First-principles data

hexagonal CsMgCl3 (P63/mmc) / r2SCAN / B_0: 17 GPa
VFe2B4 (#71) / r2SCAN / B_0: 245 GPa
Th2ReOs7B8 (P1) / r2SCAN / B_0: 285 GPa
BaY2MnHPO2F2 (R3m) / r2SCAN / B_0: 83 GPa
Ca2SnS4 (Fdd2) / r2SCAN+rVV10 / B_0: 39 GPa
Nb2V4InSn (#59) / r2SCAN / B_0: 129 GPa
Li4Ni3Pd3Nb2O16 (#1) / r2SCAN+U / B_0: 111 GPa
FeNiB (#69) / r2SCAN / B_0: 254 GPa
FeAl2Si2 (#12) / r2SCAN / B_0: 121 GPa
Ti5Mn7N2 (#119) / r2SCAN / B_0: 114 GPa
NiTcO3 (#161) / r2SCAN+U / B_0: 223 GPa
ordered In0.75Ga0.25Sb (#121) / r2SCAN+rVV10 / B_0: 48 GPa
GdAsO3 (#8) / r2SCAN / B_0: 55 GPa
Fe2O(AsO4) (#14) / r2SCAN+U / B_0: 90 GPa
WMn3Al4Si4 (C2) / r2SCAN / B_0: 133 GPa
SiB4CO6 (#216) / r2SCAN / B_0: 295 GPa
HgCd2 (#139) / r2SCAN / B_0: 49 GPa
BaCrAs (#129) / r2SCAN+rVV10 / B_0: 43 GPa
GaTiPN4 (#82) / r2SCAN / B_0: 159 GPa
GaAlTeSe2 (#9) / r2SCAN+rVV10 / B_0: 37 GPa
Y3BO3N2 (#47) / r2SCAN / B_0: 120 GPa
Cu15O12(AsO4)2 (#2) / r2SCAN / B_0: 114 GPa
Mn4OsPd3 (#107) / r2SCAN / B_0: 147 GPa
Ti8Tc3Ni5 (#221) / r2SCAN / B_0: 182 GPa
MnCoNi2Be2 (#99) / r2SCAN / B_0: 166 GPa
Be4P2Te (#137) / r2SCAN+rVV10 / B_0: 83 GPa
MnPd2 (P-3m1) / r2SCAN / B_0: 148 GPa
LiFeAu2Al2 (#164) / r2SCAN / B_0: 85 GPa
wurtzite HgSe / r2SCAN+rVV10 / B_0: 53 GPa; vs measured: HgSe (F-43m): bulk modulus = 50 GPa
CsKSe (#62) / r2SCAN / B_0: 17 GPa
Na3Mg3Hf7TaN14 (#146) / PBEsol / B_0: 192 GPa
NiVCl6 (R3) / r2SCAN+U / B_0: 14 GPa